Simulation summary

1. half-Heusler CoNbGe, Zr(Nb) defect, 1 in every 8 substituted: PBEsol substitution energy 0.01 eV
2. ScPdAg [Cmcm], neutral Sc vacancy, 36-atom cell: MS-B86bl density of states within about 0.4 eV of the Fermi level 0.456 states/eV per atom
3. ZnLiRbO2 [C2/m], In(Zn) defect, 1 in every 6 substituted: HSE06 substitution energy 1.86 eV
4. Ga3InN4 [R3m], Cd(In) defect, 1 in every 4 substituted: MS1 calculated widest gap near the Fermi level 0.592 eV, calculated gap between filled and empty levels 0.000 eV; vs experiment: In0.25Ga0.75N (alloy, wurtzite, P63mc): band gap = 2.71 eV (film, spectroscopic ellipsometry)
5. CaAuZn2Ge [I4mm], neutral Ca-on-Au antisite, 25-atom cell: r2SCAN density of states within about 0.4 eV of the Fermi level 0.307 states/eV per atom
6. potassium tritelluride (K2Te3) [Pnma], Cs(K) defect, 1 in every 24 substituted: PBEsol (remark: doubtful: it relaxed to a cell whose proportions differ from the given one's by over 8%) substitution energy -0.05 eV
7. CuPd2Hf, film with its surfaces parallel to the (100) planes, approximately 8 Å in thickness, {110}-oriented in the parent tetragonal frame, gold in place of the outermost copper: vdW-DF-cx density of states within about 0.2 eV of the Fermi level 0.769 states/eV per atom
8. GaCu2BaS4 [I-42m], Ga(S)^{0} defect, 32-atom cell, chemical potentials of the pure elements: optPBE-vdW (remark: doubtful: it includes the strain energy of another functional's geometry) defect formation energy 1.84 eV
9. Fe3Mn2 [C2/m]: BEEF-vdW density of states within about 0.4 eV of the Fermi level 1.443 states/eV per atom, spin polarisation near the Fermi level 8.13 %, largest spin moment on one atom 1.296 μB
10. MgAuF5 [P-1], neutral Au vacancy, 28-atom cell: HSE06 calculated gap between filled and empty levels 2.445 eV, net spin moment of the cell 1 μB, largest spin moment on one atom 0.644 μB
11. SnInAu4Sb2 [I4/mmm]: HSE06 (remark: doubtful: it includes the strain energy of another functional's geometry) energy of formation -0.04 eV/atom
12. (010)-oriented AgScF4 surface [P21/c], slab thickness = 12.9 Å: r2SCAN+D3(BJ) calculated smallest direct gap 2.866 eV
13. Ni2B2ClF9 [P1], middle pair: PBEsol (remark: not the ground state) net spin moment of the cell 8 μB, largest spin moment on one atom 1.698 μB, interaction energy of the pair (negative for attraction) -0.242 eV
14. Pb2InGa3O8 [R-3m]: r2SCAN hole mass (harmonic mean over directions) 0.980 m_e, energy of mixing from PbIn2O4 and PbGa2O4 in the Fd-3m structure -19.58 meV/atom
15. hcp Co [P63/mmc], Be substituting for Co, 1 in 36: r2SCAN lattice constant a 2.468 Å, lattice constant c 4.003 Å, mean distance from the doped site to its 12 nearest neighbours 2.440 Å, change in volume per atom -0.244 %
16. Co2Se2BrCl [P-1]: rVV10 (remark: doubtful: it relaxed to a cell whose proportions differ from the given one's by over 8%) bulk modulus 40 GPa